Simulation summary

Hg2Zn3S5, (11-20) film, about 8 Å thick (on the ordered crystal's own axes), with Te for the outermost S by PBE0@PBE => electron affinity χ 3.40 eV
rutile SnO2 in P42/mnm, neutral O interstitial, 24-atom cell, Sn-rich by PET-MAD-S 1.6+D3(BJ) (machine-learned potential) => ΔEf 5.41 eV
ordered ZnS0.4Se0.4Te0.2 in I-4m2, (100) facet, 6.1 Å thick layer by PBE => surface energy σ 0.34 J/m^2
ordered WGe0.5Si1.5 in Amm2, (010) facet, 4.6 Å thick layer by PBE (remark: doubtful) => density of states within about 0.2 eV of the Fermi energy 0.783 states/eV per atom
InNi2Zr2 in P4/mbm, (100) facet, 3.6 Å thick layer by PBEsol => work function Φ 3.68 eV
Zn3Cd2MgO6 in Cm, neutral native oxygen interstitial, simulation box of 36 atoms by PBE => theoretical largest gap near EF 0.707 eV, theoretical HOMO-LUMO gap 0.707 eV
MoVN2 in P-3m1, (10-10) facet, 4.8 Å thick layer by PBEsol => density of states within about 0.2 eV of the Fermi energy 0.541 states/eV per atom
HInO2 in Pmn2_1, (110) facet, 13.6 Å thick layer by HSE06@PBE => electron affinity χ 4.98 eV
MoSSe in P6_3mc, two-dimensional crystal, 4L by r2SCAN (remark: doubtful) => work function Φ 3.67 eV
FeBi2ScO6 in R3, neutral vacancy on the oxygen sublattice (site 1 of 2), simulation box of 30 atoms by PBE0 (remark: not the ground state; doubtful: the moment doesn't fit the electron count, so bands are partly filled on this k-mesh) => theoretical largest gap near EF 0.849 eV, theoretical HOMO-LUMO gap 0.000 eV, total magnetic moment per cell 13.5 Bohr magnetons, maximum site-projected spin moment 4.195 Bohr magnetons
SnAg2BaSe4 in I222 by PBE => a 7.146 Å, unit-cell parameter b 7.712 Å, length of lattice vector c 8.571 Å, theoretical density 5.538 g/cm³, avg. NN distance rNN 2.681 Å, closest atom–atom distance 2.565 Å; vs experiment: a = 7.116, b = 7.499, c = 8.337 Å (on the paper's own axes), density = 5.88 g/cm³ (orthorhombic, X-ray density)
CuAgBr2 in P3m1, (11-20) facet, 6.3 Å thick layer by PBE => avg. NN distance rNN 2.471 Å, height difference between the highest and lowest nuclei in the film 4.747 Å, closest atom–atom distance 2.396 Å
Ni7RuSi4 in C2/m, (100) facet, 10.1 Å thick layer by PET-OMat-S (machine-learned potential) => surface energy σ 1.79 J/m^2
Sr2MgH6 in P-3m1, neutral H vacancy, 27-atom cell, from the pure elements by SevenNet-0 (machine-learned potential) => ΔEf 0.47 eV
ordered Pt2Ge0.5Si0.5 in C2/m, zinc substituting for silicon, site fraction 1/4 by PW91 (remark: doubtful: it includes the strain energy of another functional's geometry) => ΔE_sub 1.26 eV
TiS in P-6m2, (11-20) facet, 11.3 Å thick layer by LDA (remark: doubtful: it includes the strain energy of another functional's geometry) => surface energy σ 2.13 J/m^2
alpha-ZrSi in Pnma, (100) surface, 3.5 Å film by r2SCAN => density of states within about 0.2 eV of the Fermi energy 0.636 states/eV per atom
GeSc2Se2Te2 in R3m, Cl substituting for Se (3-fold site), 1 in 8 by rVV10 => a 3.981 Å, length of lattice vector c 41.39 Å, average distance from the dopant site to its 3 nearest neighbors 2.685 Å, lattice volume change on a per-atom basis -0.658 %
ordered Sn0.25Ge0.75S1.5Se0.5 in R-3m by PBE => enthalpy of mixing ΔH_mix from the R-3m end members Sn2S3Se and Ge2S3Se 5.952 meV/atom
B2 TiCo by PBE => mean carrier speed at the Fermi energy 3.317 10⁵ m/s, maximum site-projected spin moment 0.908 Bohr magnetons
ordered Sc0.5Ga0.5N in P3m1, (11-20) facet, 8.4 Å thick layer by PBEsol => avg. NN distance rNN 1.944 Å, height difference between the highest and lowest nuclei in the film 6.927 Å, closest atom–atom distance 1.857 Å
PtRhO4 in Cmmm by MACE-MPA-0 (machine-learned potential) (remark: without LO-TO splitting) => top zone-centre optical mode 622 cm⁻¹
MoP in P3m1 by rSCAN => density of states within about 0.4 eV of the Fermi energy 0.365 states/eV per atom
Ti3Co3Si2Ge in P-6 by LDA (VWN) => density of states within about 0.4 eV of the Fermi energy 0.794 states/eV per atom, maximum site-projected spin moment 0.000 Bohr magnetons